* MgGa2SiP4 (I-4), (110) surface: r2SCAN (remark: may be polar) specific surface energy 0.91 J m⁻²
* Cd7Zn24GeSiTe31 (R3m): r2SCAN D_calc 5.58 g/cm^3, energy relative to competing phases 43 meV per atom, E_coh 2.41 eV atom⁻¹
* Li5BiMgSn5O16 (C2221): r2SCAN enthalpy of formation -1.92 eV atom⁻¹
* NaMn2V2(PO4)3 (C2/c): r²SCAN+U enthalpy of formation -2.46 eV atom⁻¹
* V2MoRu (Fm-3m): r²SCAN+rVV10 V/N 13.7 Å³ per atom
* ScNi3Cu2 (Cmmm), (041) surface, no spin: r2SCAN vacuum work function 4.20 eV
* AgGaAl2P2S2 (Pmc21): r2SCAN enthalpy of formation -0.76 eV atom⁻¹
* pyrope (Mg3Al2Si3O12): r2SCAN V/N 9.4 Å³ per atom; vs expt.: volume 9.40 Å³/atom (diffraction)